- monoclinic hafnium dioxide: r2SCAN calculated band gap 4.51 eV [experimental value: band gap 5.8 eV (monoclinic)]
- rock-salt titanium(III) nitride (space group Fm-3m), under an applied pressure of 12 GPa: revPBE calculated band gap 0.00 eV [experimental value: TiN (rock-salt (B1), Fm-3m) at ambient pressure: band gap 0 eV (a metal, no gap)]
- fergusonite yttrium orthoniobate (space group C2/c): HSE06@PBE calculated band gap 5.58 eV [experimental value: band gap 4.55 eV (monoclinic fergusonite, powder, UV-vis diffuse reflectance)]
- rhombohedral ordered NaTa0.5Nb0.5O3 (space group R3), (0001) plane strained biaxially by +2%: AM05 calculated band gap 2.62 eV
- CuAu-ordered In0.5Al0.5As (space group P-4m2): HSE06 calculated band gap 1.39 eV
- monoclinic Y4AsO4Cl (space group P2/m), ε_[010] = -1%, uniaxial: RPBE calculated band gap 0.99 eV
- GaSe, sheet: PBEsol (remark: doubtful) calculated band gap 1.94 eV
- galena (lead sulphide) (space group Fm-3m), ε_[001] = +1.5%, uniaxial: GLLB-SC calculated band gap 1.01 eV [experimental value: unstrained PbS (NaCl type, Fm-3m): band gap 0.42 eV (300 K, direct)]
- rhombohedral lithium nitrate (space group R-3c), ε_[11-20] = -0.5%, uniaxial: PBE0@PBE calculated band gap 6.03 eV
- monoclinic WTa (space group P2/m), ε_[100] = +1%, uniaxial: PBEsol calculated band gap 0.00 eV
- rhombohedral YAuTe2 (space group R3m): PW91 calculated band gap 0.00 eV
- monoclinic ordered Ga0.4Al0.6P0.6As0.4 (space group Cm), (100) plane strained biaxially by -4.5%: PBE0@PBE calculated band gap 2.15 eV
- cubic barium zirconium oxide (space group Pm-3m): PBE calculated band gap 3.16 eV [experimental value: band gap 5.02 eV (powder, diffuse reflectance)]
- GeSi5 (space group P3m1), -1% biaxial strain in the (0001) plane: optB86b-vdW calculated band gap 0.34 eV
- Al2NP (space group P3m1), -2% biaxial strain in the (0001) plane: PBEsol calculated band gap 0.00 eV
- Pb2TiSnO6 (space group Pmm2): MS2 calculated band gap 2.38 eV
- tetragonal Hf2Si2PI (space group P4mm), ε_[001] = -1%, uniaxial: PBEsol calculated band gap 0.00 eV
- tetragonal Hf2Si2PBr (space group P4mm), in the unit cell of Hf2Si2PCl: HSE06+D3(BJ)-ATM calculated band gap 0.00 eV
- rhombohedral TiMo4N5 (space group R-3m): PBE calculated band gap 0.00 eV
- trigonal ordered W0.5Mo0.5N (space group P3m1), (0001) plane strained biaxially by -2%: RPBE calculated band gap 0.00 eV
- trigonal ordered Si0.25Ge0.75 (space group P3m1): PBE0 (remark: doubtful: the step to a band edge, which was taken from another method's bands, may not hold here) calculated band gap 1.43 eV
- monoclinic ordered Cd0.75Hg0.25Te (space group Pm), uniaxial [010] strain of +3%, laterally clamped: HSE06@PBE calculated band gap 0.74 eV [experimental value: Cd0.75Hg0.25Te (alloy, F-43m): optical gap 1.03 eV (film, electrodeposited, annealed at 300 C, optical absorption)]
- In2Al2PBi3 (space group Pmm2): HSE06 calculated band gap 0.00 eV
- trigonal GaInScN3 (space group P3m1): AM05 calculated band gap 1.55 eV
- monoclinic aluminum orthoniobate: PBE calculated band gap 3.65 eV
- rhombohedral LaSbSc2O6 (space group R32): SCAN calculated band gap 1.27 eV
- orthorhombic ordered GeS0.5Se0.25Te0.25 (space group Pmm2): PBE calculated band gap 0.32 eV
- orthorhombic HfSnO4 (space group Cmmm): HSE06 calculated band gap 4.10 eV
- α-aluminium hydride, (10-10) plane strained biaxially by -2.25%: HSE06@PBE calculated band gap 3.90 eV [experimental value: unstrained AlH3 (R-3c): optical gap 3.72 eV (powder, UV-vis diffuse reflectance absorption edge)]
- CrVPt2Cd2 (space group Cm): r2SCAN calculated band gap 0.00 eV
- orthorhombic AlB3N4 (space group Pmm2): PBEsol calculated band gap 2.25 eV
- monoclinic AlGa5P6 (space group Cm), ε_[010] = -3%, uniaxial: HSE06@PBE calculated band gap 2.06 eV